Computed values

Crystal	Space group	Case	observed	Functional	Remark	Electron-phonon resistivity at 300 K [μΩ-cm]
cubic Ta	Im-3m	ε_biax = +1% in the (001) plane	unstrained Ta (bcc, Im-3m): resistivity 13.1 μΩ cm (300 K)	DFT (PBEsol)	doubtful	13
cubic intermetallic CuPd	Pm-3m	lattice fixed to that of BePd	-	r2SCAN meta-GGA	-	2
trigonal zirconium niobium carbide (ZrNb2C3)	P-3m1	-	-	r2SCAN meta-GGA	-	29
tetragonal intermetallic LaAl4	I4/mmm	-	-	r2SCAN meta-GGA	-	24
face-centered cubic Au	-	+2% equibiaxial strain in (001), other strain components zero	unstrained Au (Fm-3m): resistivity 2.3 μΩ cm (bonding wire)	r2SCAN meta-GGA	-	4
hcp Os	-	at 6 GPa	Os (P63/mmc) at ambient pressure: resistivity 8.1 μΩ cm (polycrystal, 273 K, handbook value)	r2SCAN meta-GGA	-	7
trigonal TaV2CN2	P3m1	-	-	DFT (PBEsol)	-	22
cubic lanthanum boride (LaB6)	Pm-3m	ε_biax = -2.4% in the (001) plane	unstrained LaB6 (CaB6 type, Pm-3m): resistivity 15 μΩ cm	r2SCAN meta-GGA	-	6
orthorhombic vanadium titanium silicide (VTiSi4)	F222	-	-	DFT (PBEsol)	-	14
TiAl3-type TaGa3	-	lattice fixed to that of TaAl3	-	DFT (PBEsol)	-	34
La3ScN	Pm-3m	-	-	DFT (PBEsol)	-	40
fluorite-type CoSi2	Fm-3m	+1% uniaxial strain along [110]	unstrained CoSi2 (Fm-3m): resistivity 15 μΩ cm (single crystal, 298 K, high residual resistivity from defects)	DFT (PBEsol)	-	9
HfMoCO	P3m1	on the lattice of HfMoCN	-	DFT (PBEsol)	-	60
monoclinic intermetallic WNbMo2	P2/m	-	-	DFT (PBEsol)	-	4
rock-salt HfB	Fm-3m	-	-	r2SCAN meta-GGA	-	9
cubic Re	Fm-3m	-	Re (P63/mmc): resistivity 19.2 μΩ cm	r2SCAN meta-GGA	-	12
cubic scandium hydride (ScH2)	Fm-3m	lattice fixed to that of TiH2	-	DFT (PBEsol)	-	7
cubic tungsten iridium germanide (WIrGe2)	Fm-3m	-	-	DFT (PBEsol)	-	25
LuNi2 Laves phase	Fd-3m	-	-	DFT (PBEsol)	-	22
Pt2Si	I4/mmm	at 4 GPa	Pt2Si (I4/mmm): resistivity 35.2 μΩ cm (film, 295 K, four-point probe)	DFT (PBEsol)	-	4
tetragonal intermetallic Zr2Ni	I4/mcm	uniaxial [100] strain of +1.2%	-	DFT (PBEsol)	-	69
alpha-Ti	P6_3/mmc	ε_biax = -2.4% in the (0001) plane	unstrained Ti (P63/mmc): resistivity 42 μΩ cm (293 K, handbook value)	r2SCAN meta-GGA	-	43
fcc Ir	Fm-3m	-	resistivity 5.3 μΩ cm (293 K)	DFT (PBEsol)	-	4
trigonal lanthanum aluminum germanide (LaAl2Ge2)	P-3m1	uniaxial [0001] strain of +1%	-	DFT (PBEsol)	-	22